Computed values

triclinic As₄S₃O (space group P1, No. 1), +3% biaxial strain in the (001) plane; rVV10; V/N 23.5 Å³/atom
tetragonal SnGe₃Se₈ (space group P4̄, No. 81); PET-MAD-S 1.6 (machine-learned potential); V/N 28.9 Å³/atom
hexagonal Au₂SbTe (space group P6̄m2, No. 187); HSE; V/N 24.2 Å³/atom
monoclinic AlLaTe₂ (space group Pm, No. 6), -2.4% uniaxial strain along [001]; DFT-LDA; V/N 27.7 Å³/atom
NiPt2Cu (space group Pmmm); r²SCAN; V/N 13.3 Å³/atom
cubic SF₆ (space group Im3̄m, No. 229), at 8 GPa; DFT-LDA; V/N 10.5 Å³/atom; vs lab value: SF6 (C2/m) at ambient pressure: volume = 12.64 Å³/atom (diffraction)
trigonal YLa₃S₆ (space group P3m1, No. 156); r²SCAN; V/N 26.1 Å³/atom
trigonal YLaO₃ (space group P3̄m1, No. 164), -1% uniaxial strain along [0001]; PET-MAD-S 1.6 (machine-learned potential); V/N 14.9 Å³/atom
rhombohedral Pd₅Si (space group R32, No. 155); r2SCAN+SOC; V/N 14.4 Å³/atom
LuMn2Si2 (space group I4/mmm); LDA+U; V/N 14.3 Å³/atom
Cd2Zn4S3Se3 (space group P3m1); GGA-PBEsol; V/N 22.5 Å³/atom
orthorhombic PtGe₂ (space group Pnnm, No. 58), -1% biaxial strain in the (001) plane; r²SCAN; V/N 17.7 Å³/atom; vs lab value: unstrained PtGe2 (Pnnm): volume = 17.39 Å³/atom (diffraction)